Computed values

chalcostibite CuS2Sb (Pnma) by DFT (r2SCAN) → density ρ 4.93 g cm⁻³, E_coh per atom 3.41 eV atom⁻¹ [observed: density = 5.01 g/cm³ (chalcostibite, calculated from X-ray cell)]
Ga3Ni2Sb2 (R-3m) by DFT (PBE) → formation energy per atom -0.2 eV atom⁻¹
CoHO2 (Pnnm), spin polarisation off by r2SCAN+rVV10 → cell volume per atom 7 Å³/atom [observed: CoHO2 (P63/mmc): volume = 7.77 Å³/atom (diffraction)]
Li3S4Ta (Pmn21) by DFT (PBE) → cell volume per atom 22 Å³/atom
Si3O6N2 (Fmm2) by DFT (r2SCAN) → total magnetic moment per atom 0.0 μB/atom
NiO2Rb (C2/m) by r2SCAN+rVV10 (remark: the magnetic order is undecided) → total magnetic moment per atom 0.2 μB/atom
ordered PBr0.5Cl3.5 (P21) by r2SCAN+D4 → cell volume per atom 29 Å³/atom
Rb2KTaSe4 (P-1), no spin by DFT (r2SCAN) → cell volume per atom 38 Å³/atom
Cl6CrK2V (I4/m) by r2SCAN+U → total magnetic moment per atom 0.0 μB/atom
Lu5Mn2O12 (C2/m) by DFT (PBE) → cell volume per atom 12 Å³/atom
ordered BeTe0.25Se0.75 (I-42m) by HSEsol → calculated E_g^dir 2.94 eV, calculated electronic band gap E_g with SOC included 2.73 eV, density ρ 4.63 g cm⁻³, energy relative to competing phases 25 meV/atom
SeSn (P3m1) by r2SCAN+rVV10 → formation energy per atom -0.4 eV atom⁻¹ [observed: SeSn (Pnma): formation enthalpy = -21.7 kcal/mol (298 K, hot-zone calorimetry)]
ordered LaSb0.5As0.5 (R-3m) by DFT (r2SCAN) → density ρ 6.07 g cm⁻³, energy relative to competing phases 17 meV/atom, E_coh per atom 4.99 eV atom⁻¹, density of states at the Fermi energy 0.05 per eV per atom
Al2Ge3Os3 (P-1) by hybrid DFT (HSE06) → calculated E_g^dir 0.65 eV
F5Mn2 (Imma) by r2SCAN+U → cell volume per atom 15 Å³/atom
Pd3S4Cl2 (C2/m) by r2SCAN+rVV10 → density ρ 4.73 g cm⁻³, E_coh per atom 3.60 eV atom⁻¹
Ga2H7Na (C2) by DFT (r2SCAN) → density ρ 1.65 g cm⁻³, E_coh per atom 2.35 eV atom⁻¹
Hg2TeI2 (P21) by hybrid DFT (HSE06) → calculated E_g^dir 2.28 eV, density ρ 6.30 g cm⁻³, energy relative to competing phases 11 meV/atom
F10Fr2Rb2V3 (I4/mmm) by r2SCAN+U → maximum local magnetic moment 2.32 μ_B, saturation magnetization 0.00 T, E(lowest non-FM order) − E(FM) -22 meV per magnetic atom
F6Li3Ni (C2/m) by r2SCAN+U → density ρ 3.45 g cm⁻³, energy relative to competing phases 35 meV/atom
downeyite (O2Se) by r2SCAN+rVV10 → compression modulus 31 GPa
CoHf5In3 (I4mm) by DFT (r2SCAN) → calculated bandgap 0.0 eV
GdCoIr4 (P63/mmc) by DFT (r2SCAN) → total magnetic moment per atom 0.0 μB/atom
MnS (P42/mnm) by r2SCAN+rVV10 → maximum local magnetic moment 4.09 μ_B, saturation magnetization 0.00 T, E(lowest non-FM order) − E(FM) -209 meV per magnetic atom [observed: MnS (α, Fm-3m): ordered moment = 5 μB (for Mn, low temperature, neutron diffraction)]